Experiment gives BaCrO4 (Pnma) a = 9.117, b = 5.526, c = 7.335 Å (powder X-ray diffraction at ambient conditions, on the paper's own axes).
Task: estimate the PBE+U result for barite-type barium chromate.
Answer: cell length a 9.129 Å, length of lattice vector b 5.683 Å and length of lattice vector c 7.419 Å

As measured, TiAl3 (I4/mmm) has a = 3.849 Å (tetragonal).
Task: estimate the r2SCANh result for D022 TiAl3 (space group I4/mmm).
Answer: cell length a 3.812 Å and length of lattice vector c 8.570 Å

In the lab, BaZn2As2 (Pnma) shows a = 10.01, b = 4.246, c = 10.91 Å (diffraction, on the paper's own axes).
Task: estimate the revTPSS result for alpha-BaZn2As2.
Answer: cell length a 9.861 Å, length of lattice vector b 4.236 Å and length of lattice vector c 10.850 Å

Experimentally, CoAs3 (Im-3) has a = 8.206 Å (skutterudite, 298 K).
Q: What does AM05 give for skutterudite CoAs3 (space group Im-3)?
A: The cell length a is 8.139 Å.

In experiments on Ag (Fm-3m), a = 4.08 Å (cubic, 300 K).
Q: What does PBE0 give for silver (space group Fm-3m, cubic)?
A: The cell length a is 4.135 Å.

Measurements on BiMn2O5 (Pbam) find a = 7.54, b = 8.534, c = 5.766 Å (diffraction, on the paper's own axes).
Task: estimate the MS2 result for BiMn2O5 (space group Pbam, orthorhombic).
Answer: cell length a 7.499 Å, length of lattice vector b 8.551 Å and length of lattice vector c 5.717 Å

Experiment gives Cs3Sb2Br9 (P-3m1) a = 7.896, c = 9.699 Å (trigonal layered halide perovskite, synchrotron powder XRD).
Q: What does BEEF-vdW give for cesium antimony bromide (space group P-3m1, trigonal)?
A: The cell length a is 8.212 Å and the length of lattice vector c is 10.078 Å.

When LaIr3 (R-3m) is measured, a = 5.32, c = 26.34 Å (rhombohedral PuNi3 type, hexagonal setting, diffraction).
Q: What does optB88-vdW give for LaIr3 (space group R-3m, rhombohedral)?
A: The cell length a is 5.415 Å and the length of lattice vector c is 26.732 Å.